Simulation summary

When tetragonal CsPbBr2Cl in P4/mmm ((100) biaxial strain, ε = -1.6%) is calculated with PBEsol0, the calculated bandgap is 2.98 eV. Experiment gives unstrained CsPbBr2Cl (alloy, Pnma) a band gap of 2.59 eV. We ran HSE03 on Cs4HgNi3F12 in R-3m and found that its calculated bandgap is 3.98 eV. When Co2RuPdSi8 in Pmm2 is calculated with r²SCAN, the enthalpy of formation is -0.33 eV per atom. We ran GGA-PBEsol on orthorhombic MgZn2O3 in Cmc21 (-3% [010] uniaxial strain) and found that its calculated bandgap is 1.45 eV. As measured, MgZn2O3 (alloy, P63mc) has a band gap of 3.99 eV (film, optical transmission). We ran CHGNet 0.3.0 (machine-learned potential) on a sheet of NiO (-0.75% biaxial strain in its plane) and found that its ΔE vs. the undeformed cell is 0.945 meV/atom and its avg. in-plane σ2D (tension > 0) is -0.548 N/m. When tetragonal Ti2CuZnSi4 in P-4m2 ((110) biaxial strain, ε = +1.2%) is calculated with GGA-PBEsol, the V/N is 13.8 Å3/atom. When tetragonal ordered CuGa0.5Al0.5Te2 in I-4 is calculated with GGA-PBE (remark: doubtful), the D_calc is 5.389 g cm⁻³. When rhombohedral ordered In0.5Ga0.5As0.25Sb0.75 in R3m is calculated with GGA-PBE, the mean density of states in a window of roughly ±0.2 eV centred on EF is 0.078 states/eV per atom. We ran GGA-PBEsol on orthorhombic LuAlTiO5 in Amm2 (external pressure of 6 GPa) and found that its calculated direct band gap is 2.661 eV. We ran PBE+D3 on cubic perovskite rubidium zinc fluoride ((110) biaxial strain, ε = +1%) and found that its ΔE vs. the undeformed cell is 1.102 meV/atom and its avg. in-plane stress (+ = tension) is 1.181 GPa. We ran GGA-PBEsol on trigonal Ba3ZrPb2O9 in P-3m1 and found that its enthalpy of formation is -2.31 eV per atom. When monoclinic PtCo3GeSi3 in Pm ((001) biaxial strain, ε = -1.2%) is calculated with r²SCAN, the total DOS at the Fermi energy is 0.227 states/eV per atom, the ΔE vs. the undeformed cell is 4.236 meV/atom and the avg. in-plane stress (+ = tension) is -4.366 GPa. We ran GGA-PBE on tetragonal KScNb2O6 in P4/mmm (remark: without LO-TO splitting) and found that its highest-frequency Γ mode without LO–TO splitting is 757 cm⁻¹. When yavapaiite-type BaMoP2O8 (+1% [001] uniaxial strain) is calculated with MACE-MPA-0 (machine-learned potential), the V/N is 15.1 Å3/atom. When unstrained BaMoP2O8 (C2/m) is measured, the volume is 14.06 Å³/atom (diffraction). We ran GGA-PBEsol on trigonal SnZnO2 in P3m1 (remark: without LO-TO splitting) and found that its highest-frequency Γ mode without LO–TO splitting is 498 cm⁻¹. When ferroelectric lithium niobate in R3c (+2.4% [11-20] uniaxial strain) is calculated with GGA-PBE, the softest optical mode frequency at q = 0 (negative if unstable) is 139.2 cm⁻¹.